Formula  Space group  Theory  Remark  ΔHf [eV atom⁻¹]  experiment
Sn2AgInO6  I-42m  DFT (r2SCAN)  -  -1.43  -
Rb2Na2OBr2  I4/mmm  MACE-MPA-0 (machine-learned potential)  doubtful: it includes the strain energy of another functional's geometry  -1.44  -
GaAl2InN3Sb  P1  DFT (r2SCAN)  -  -0.42  -
Al2In2PSb3  Pmm2  DFT (PBEsol)  -  -0.13  -
KSrZrNbO6  P4/nmm  DFT (r2SCAN)  -  -3.21  -
AlInSc4N6  C2/m  PET-OMat-S (machine-learned potential)  -  -1.41  -
ZrS2  I41/amd  PET-MAD-S 1.6+D3(BJ) (machine-learned potential)  -  -1.77  ZrS2 (P-3m1): formation enthalpy = -576.9 kJ/mol (at 298 K)
Ni2Co2Zr3Sr3  Cm  DFT (PBEsol)  -  0.10  -
InNi2Sb  Fm-3m  DFT (PBEsol)  -  0.01  -
Lu2PtCoC2  Pmmm  MACE-MPA-0 (machine-learned potential)  -  -0.47  -
Co6Sr3Ge4P2  Immm  DFT (PBE)  -  -0.57  -
Mn2BO3F  Pnma  PBE+U  -  -2.56  -